Simulation summary

formula & symmetry & system & measured & method & remark & highest phonon wavenumber at q = 0 (without LO–TO splitting) [cm-1] \\
\hline
Ga6P2As3Sb & P-4m2, #115 & +3% equibiaxial strain in (001), other strain components zero & - & DFT (PBEsol) & without LO-TO splitting & 327 \\
Mg4TeSe3 & Pm-3m & +1% biaxial strain in the (111) plane & - & DFT (PBEsol) & without LO-TO splitting & 269 \\
β-lead dioxide & - & biaxially strained by -1.2% in the (100) plane & unstrained PbO2 (P42/mnm): highest zone-centre phonon 653 cm⁻¹ (Raman) & DFT (LDA) & without LO-TO splitting & 638 \\
beryllium oxide (BeO) & Pm-3n, #223 & - & BeO (bromellite, P63mc): highest zone-centre phonon 1097 cm⁻¹ (Raman) & Tersoff (force field) & without LO-TO splitting & 1275 \\
ordered In0.25Al0.75P0.25As0.75 & Pmm2, #25 & external pressure of 4 GPa & - & DFT (r2SCAN) & without LO-TO splitting & 440 \\
SnCo & P21/m, #11 & at the lattice parameters of AuSn & - & DFT (PBEsol) & without LO-TO splitting & 227 \\
Cu4Si & I-42m, #121 & - & - & DFT (PBEsol) & without LO-TO splitting & 453 \\
Cu3La4Ge & Pmm2, #25 & biaxially strained by +2.4% in the (001) plane & - & PET-MAD-S 1.6 (machine-learned potential) & without LO-TO splitting & 166 \\
MoPAs & Cmc21, #36 & biaxially strained by -0.75% in the (001) plane & - & DFT (r2SCAN) & without LO-TO splitting & 450 \\
silicon disulfide (SiS2) & Pna21, #33 & biaxially strained by +1.5% in the (001) plane & unstrained SiS2 (bulk chain structure of edge-sharing tetrahedra, Ibam): highest zone-centre phonon 630 cm⁻¹ (Raman) & hybrid DFT (HSE06) & without LO-TO splitting & 579 \\
Co2FeAl & Fm-3m & -1.2% uniaxial strain along [001] & - & DFT (r2SCAN) & without LO-TO splitting & 367 \\
Sr2Ru4Si3Ge & Amm2 & - & - & DFT (PBEsol) & without LO-TO splitting & 410 \\
magnesium acetylide (MgC2) & P42/mnm, #136 & +1% equibiaxial strain in (001), other strain components zero & - & DFT (PBEsol) & without LO-TO splitting & 1915 \\
Rh3BaB2 & P6/mmm, #191 & biaxially strained by -1% in the (0001) plane & - & DFT (r2SCAN) & without LO-TO splitting & 547 \\
K2GeCl6 & I4/m, #87 & +4.5% shear deformation between [100] and [001] & - & DFT (r2SCAN) & without LO-TO splitting & 315 \\
scheelite-type CaMoO4 & I41/a & +3% biaxial strain in the (110) plane & unstrained CaMoO4 (I41/a): highest zone-centre phonon 879 cm⁻¹ (spontaneous Raman) & DFT (r2SCAN) & without LO-TO splitting & 890 \\
Hg2MgS3 & Cc, #9 & [010] axis strained uniaxially by +1.2% & - & MACE-MPA-0 (machine-learned potential) & without LO-TO splitting & 310 \\
strontium oxide (SrO) & P42/mnm, #136 & - & SrO (Fm-3m): highest zone-centre phonon 227 cm⁻¹ (infrared dielectric response) & SevenNet-0 (machine-learned potential) & without LO-TO splitting & 406 \\
Rh2BaGeAs & I4mm, #107 & biaxially strained by -1.5% in the (001) plane & - & hybrid DFT (HSE06) & without LO-TO splitting & 282 \\
ordered In0.25Al0.75Bi & Cm, #8 & at the lattice parameters of InAl3Sb4 & - & PET-OMAD-S (machine-learned potential) & without LO-TO splitting & 323 \\
wolframite-type magnesium tungstate & - & biaxially strained by -1% in the (001) plane & unstrained MgWO4 (P2/c): highest zone-centre phonon 917 cm⁻¹ (Raman spectroscopy) & PET-OMAD-S (machine-learned potential) & without LO-TO splitting & 906 \\
PbRuTeO6 & P312 & -2% biaxial strain in the (0001) plane & - & SevenNet-0 (machine-learned potential) & without LO-TO splitting & 568 \\
ordered Sr0.5Ca0.5Ir2Ge2 & Cmmm, #65 & - & - & hybrid DFT (HSE06) & without LO-TO splitting & 267 \\
yttrium indium oxide (YInO3) & Pnma, #62 & external pressure of 1.5 GPa & YInO3 (P63cm) at ambient pressure: highest zone-centre phonon 611 cm⁻¹ (powder, 295 K, Raman) & DFT (PBEsol) & without LO-TO splitting & 620 \\